When ZnO (P42/mnm) is calculated with r²SCAN, Reuss's bound at 300 K, the Reuss bulk modulus KR at 300 K (r2SCAN) is 130.4 GPa. In the lab, ZnO (P63mc) shows a bulk modulus of 143 GPa.
We ran r²SCAN, Reuss's bound at 300 K on Y6IrO12 (R-3) and found that its Reuss bulk modulus KR at 300 K (r2SCAN) is 149.2 GPa.
When calcite-type ScBO3 is calculated with r²SCAN, Reuss's bound at 300 K, the Reuss bulk modulus KR at 300 K (r2SCAN) is 164.5 GPa. When it is measured, the bulk modulus is 166 GPa (synchrotron powder XRD in a diamond anvil cell at room temperature).
When TcMn3Si4 (R3) is calculated with r²SCAN, Reuss's bound at 300 K, the Reuss bulk modulus KR at 300 K (r2SCAN) is 160.0 GPa.
When TaCu3 (P4/nmm) is calculated with r²SCAN, Reuss's bound at 300 K, the Reuss bulk modulus KR at 300 K (r2SCAN) is 160.1 GPa.
When W2Re2Al3 (I4/mmm) is calculated with r²SCAN, Reuss's bound at 300 K, the Reuss bulk modulus KR at 300 K (r2SCAN) is 223.9 GPa.
When ScSbO4 (I-4m2) is calculated with r²SCAN, Reuss's bound at 300 K, the Reuss bulk modulus KR at 300 K (r2SCAN) is 157.5 GPa.
When MgNi2Al (Fm-3m) is calculated with r²SCAN, Reuss's bound at 300 K, the Reuss bulk modulus KR at 300 K (r2SCAN) is 128.4 GPa.
We ran r²SCAN+rVV10, Reuss's bound at 300 K on Tl5VO5 (P1) and found that its Reuss bulk modulus KR at 300 K (r2SCAN) is 22.8 GPa.
We ran r²SCAN, Reuss's bound at 300 K on AlNbO3 (P-6m2) and found that its Reuss bulk modulus KR at 300 K (r2SCAN) is 240.7 GPa.
When La4Ti3O12 (R-3) is calculated with r²SCAN, Reuss's bound at 300 K, the Reuss bulk modulus KR at 300 K (r2SCAN) is 154.3 GPa.
We ran r²SCAN, Reuss's bound at 300 K on rhombohedral alite (Ca3SiO5) and found that its Reuss bulk modulus KR at 300 K (r2SCAN) is 102.6 GPa.